DFT results

MgNi2Sb in Fm-3m was studied in DFT (PBEsol), where its bulk modulus equals 128 GPa.
Within DFT-LDA, rock-salt NZr in Fm-3m, no. 225 (at 10 GPa) is found to have a bulk modulus of 327 GPa. As measured, NZr (Fm-3m) at ambient pressure has a bulk modulus of 248 GPa.
Within DFT (PBEsol), NaO2Tl in R-3m, no. 166 is found to have a bulk modulus of 84 GPa.
TiSiO4 in F-43m was studied in PET-OMAD-S (machine-learned potential), where its bulk modulus equals 112 GPa.
Cd3Se4Zn in Cm, no. 8 was studied in DFT (PBEsol), where its bulk modulus equals 54 GPa.
Al2SSe in R3m, no. 160 was studied in DFT-LDA, where its bulk modulus equals 34 GPa.
TaVWC2 in R3m was studied in r2SCAN meta-GGA, where its bulk modulus equals 298 GPa.
Within PET-OMAD-S (machine-learned potential), Ag4Bi3Mg4Sb in P-43m, no. 215 is found to have a bulk modulus of 56 GPa.
B6V2Zr in R-3m, no. 166 was studied in PET-OMAD-S (machine-learned potential), where its bulk modulus equals 236 GPa.
ε-ZrH2 in I4/mmm was studied in DFT-LDA, where its bulk modulus equals 147 GPa. In experiments on it, the bulk modulus is 125 GPa.
Within DFT (PBEsol), AlGaSb2 in R-3m, no. 166 is found to have a bulk modulus of 65 GPa.
Within PET-OMAD-S (machine-learned potential), D022 Al3Ti (at 3 GPa) is found to have a bulk modulus of 114 GPa. Experimentally, Al3Ti (tI8, I4/mmm) at ambient pressure has a bulk modulus of 105.6 GPa (polycrystal, average of single-crystal constants).
Within PET-OMAD-S (machine-learned potential), L12 CuPt3 in Pm-3m is found to have a bulk modulus of 236 GPa.
Within DFT (PBEsol), GePdRu in F-43m, no. 216 is found to have a bulk modulus of 194 GPa.
cubic BAs in F-43m (+1.2% biaxial strain in the (001) plane) was studied in DFT (PBEsol), where its bulk modulus equals 131 GPa. Experimentally, unstrained BAs (cubic, F-43m) has a bulk modulus of 148 GPa.
rock-salt CaS in Fm-3m, no. 225 (+1.5% biaxial strain in the (001) plane) was studied in DFT (PBEsol), where its bulk modulus equals 56 GPa. Experimentally, unstrained CaS (Fm-3m) has a bulk modulus of 56.7 GPa (298 K, isothermal).
Within r2SCAN meta-GGA, C2WZr in P-6m2, no. 187 is found to have a bulk modulus of 302 GPa.
Al3Mg5 in Amm2, no. 38 was studied in PET-OMAD-S (machine-learned potential), where its bulk modulus equals 47 GPa.
Within PET-OMat-S (machine-learned potential), B2NP in P3m1, no. 156 is found to have a bulk modulus of 210 GPa.
Within DFT (PBEsol), Al2Nb3W3 in R32, no. 155 is found to have a bulk modulus of 215 GPa.
Ir2Sb in Fm-3m, no. 225 was studied in DFT (PBEsol), where its bulk modulus equals 220 GPa.
rutile-type IrO2 was studied in DFT (PBEsol), where its bulk modulus equals 301 GPa.
rock-salt BaTe in Fm-3m, no. 225 (+2% biaxial strain in the (001) plane) was studied in DFT (PBEsol), where its bulk modulus equals 27 GPa. In the lab, unstrained BaTe (Fm-3m) shows a bulk modulus of 29.4 GPa.
Within vdW-DF2, Cu3Au-type Ir3Nb is found to have a bulk modulus of 255 GPa.
Ru3Ta2Ti in P4/mmm, no. 123 was studied in DFT (PBEsol), where its bulk modulus equals 261 GPa.
Within PET-OMAD-S (machine-learned potential), CuPt in P-6m2 is found to have a bulk modulus of 203 GPa.
Within PET-OMat-S+D3(BJ) (machine-learned potential), AlBGa2N4 in P-42m, no. 111 is found to have a bulk modulus of 219 GPa.
Within DFT (PBEsol), alpha-GeTe in R3m, no. 160 is found to have a bulk modulus of 44 GPa. When it is measured, the bulk modulus is 36.7 GPa (resonant ultrasound spectroscopy at room temperature).
AlCu2Pt in P-3m1, no. 164 was studied in DFT (PBEsol), where its bulk modulus equals 174 GPa.
Al3InSb4 in P-43m, no. 215 was studied in PET-OMAD-S (machine-learned potential), where its bulk modulus equals 49 GPa.
Within DFT (PBEsol), TeZn (at 1.5 GPa) is found to have a bulk modulus of 58 GPa. Experimentally, TeZn (F-43m) at ambient pressure has a bulk modulus of 51 GPa.
Within DFT (PBEsol), Ni2In-type Mg2Sn is found to have a bulk modulus of 47 GPa. In experiments on Mg2Sn (Fm-3m), the bulk modulus is 41.3 GPa (Voigt average from measured stiffnesses).